{"formula": "Sc2TiO5", "sg": "No. 63", "xc": "HSE06", "calculated least direct gap [eV]": 5.08, "density [g/cm³]": 3.64, "energy above competing phases [meV/atom]": 7}
{"formula": "LaBiMn4O12", "sg": "No. 162", "case": "temperature: 300", "xc": "Boltzmann equation in r2SCAN+U", "remark": "without scattering by spins", "mean lattice thermal conductivity in r2SCAN+U at 300 K [W/(m K)]": 8.28, "lattice thermal conductivity in its worst direction at 300 K by the Boltzmann equation in r2SCAN+U [W/(m K)]": 4.86, "ratio of the best direction's lattice thermal conductivity to the worst's at 300 K by the Boltzmann equation in r2SCAN+U": 2.05}
{"formula": "PrP3O9·5H2O", "sg": "No. 2", "xc": "r2SCAN+rVV10", "bulk modulus [GPa]": 43}
{"formula": "Bi2Sb2Se3", "sg": "No. 166", "xc": "r2SCAN+D4", "density [g/cm³]": 7.23, "energy above competing phases [meV/atom]": 137, "states at Fermi level [per eV per atom]": 0.09}
{"formula": "Sc4GeTe3", "sg": "No. 65", "xc": "Eliashberg theory (on r2SCAN's linear response, with PBEsol's spin-orbit correction)", "Sommerfeld coefficient γ in r2SCAN, with any correction for spin-orbit coupling [mJ/(mol K²)]": 12.19, "superconducting temperature by anisotropic Eliashberg theory in r2SCAN, with any correction for spin-orbit coupling [K]": 0.0, "electron-phonon coupling λ in r2SCAN, with any correction for spin-orbit coupling": 0.27, "superconducting temperature by isotropic Eliashberg theory in r2SCAN, with any correction for spin-orbit coupling [K]": 0.0, "product of λ and the phonons' mean square energy [meV²]": 105.9, "logarithmic mean energy of the phonons that couple in r2SCAN, with any correction for spin-orbit coupling [meV]": 16.7}
{"formula": "wolframite-type MgWO4", "sg": "No. 13", "xc": "r²SCAN", "electronic permittivity by r2SCAN": 4.10}
{"formula": "CaLaSi4", "sg": "I-4m2", "xc": "r²SCAN", "plasma energy in r2SCAN [eV]": 4.18, "resistivity at 300 K of a square wire 8 nm wide in r2SCAN [μΩ cm]": 34.8, "phonon-limited resistivity at 77 K by Ziman's formula in r2SCAN [μΩ cm]": 3.77, "Drude lifetime of the electrons at 300 K in r2SCAN [fs]": 9.8, "rise of the phonon-limited resistivity with temperature at 300 K [% per K]": 0.381, "ratio of the highest to the lowest resistivity by direction in r2SCAN": 3.54}
{"formula": "AgCdSb", "sg": "No. 216", "xc": "Meep, on r2SCAN+rVV10", "contrast of the mask's dense lines [%]": 93.5, "mask's difference in best focus between two pitches [nm]": 15.8}
{"formula": "SrHf(BO3)2", "sg": "No. 148", "xc": "PBE0", "calculated least direct gap [eV]": 7.91, "calculated band gap with spin-orbit coupling [eV]": 7.78, "density [g/cm³]": 5.23, "energy above competing phases [meV/atom]": -14}
{"formula": "Ba5Hf4S13", "sg": "No. 139", "xc": "HSE06", "calculated band gap [eV]": 1.40}
{"formula": "Rh8Zn5B4", "sg": "No. 65", "case": "(110)-oriented surface", "xc": "r²SCAN", "surface energy [J/m2]": 1.86}
{"formula": "CuAlGeSe4", "sg": "I-4", "xc": "r2SCAN+rVV10", "bulk modulus [GPa]": 49}
{"formula": "fingerite (Cu11V6O26)", "xc": "derived from Berry phases for the Born charges (r2SCAN+U)", "largest principal Born charge of V [e]": 4.85}
{"formula": "Sc2InN", "sg": "No. 194", "xc": "Boltzmann equation in the hybrid HSE06", "mean width of the phonons, as a share of their frequency, in HSE06 at 300 K [%]": 0.9}
{"formula": "Li2EuGeSe4", "sg": "I-42m", "case": "(110) surface", "xc": "r²SCAN", "surface energy [J/m2]": 0.46}
{"formula": "Nd2CdO2Se2", "sg": "No. 137", "xc": "r2SCAN+rVV10", "formation energy [eV/atom]": -2.60}
{"formula": "Zn3Al2SeS5", "sg": "No. 1", "case": "temperature: 300", "xc": "HSE06", "lattice thermal conductivity along c at 300 K by the Boltzmann equation in HSE06 [W/(m K)]": 9.49}
{"formula": "Ba2SiO4", "sg": "No. 139", "xc": "r2SCAN0", "remark": "without LO-TO splitting", "highest zone-center phonon frequency [cm-1]": 725, "expt.": "Ba2SiO4 (Pnma): highest zone-centre phonon = 910 cm⁻¹ (powder, Raman)"}
{"formula": "ordered ZnGe0.5Si0.5As2", "sg": "No. 82", "xc": "perturbation theory (r2SCAN)", "electronic permittivity, as AMSET was given it": 12.1}
{"formula": "orthorhombic YInO3", "xc": "r2SCAN, harmonic", "lowest optical phonon at Γ (negative if imaginary) by r2SCAN [cm⁻¹]": 46, "highest phonon at Γ without the LO shift by r2SCAN [cm⁻¹]": 630, "lowest phonon among the waves that double the cell (negative if imaginary) by r2SCAN [cm⁻¹]": -30, "most imaginary phonon (negative, or 0 if there is none) by r2SCAN [cm⁻¹]": -30, "top of the phonon spectrum by r2SCAN [cm⁻¹]": 663, "expt.": "YInO3 (P63cm): highest zone-centre phonon = 611 cm⁻¹ (powder, 295 K, Raman)"}
{"formula": "Gd2SeI2", "sg": "No. 166", "xc": "r2SCAN+rVV10", "free path beyond which half of the heat is carried at 300 K by the Boltzmann equation in r2SCAN [nm]": 46.3, "share of the heat-carrying phonons' scattering that is by four-phonon collisions at 300 K by the Boltzmann equation in r2SCAN [%]": 10.5}
{"formula": "ordered ZnGe0.5Si0.5N2", "sg": "No. 4", "xc": "strained cells' stresses (r2SCAN)", "longitudinal modulus, as AMSET was given it [GPa]": 352}
{"formula": "K3Cd2SbO6", "sg": "No. 12", "case": "temperature: 300, bands: hse06, carriers: electrons, doping: 19", "xc": "perturbation theory (r2SCAN)", "electronic permittivity, as AMSET was given it": 3.6}
{"formula": "Y2Cu2Tl", "sg": "No. 65", "xc": "r²SCAN", "volume [Å³/atom]": 21.6}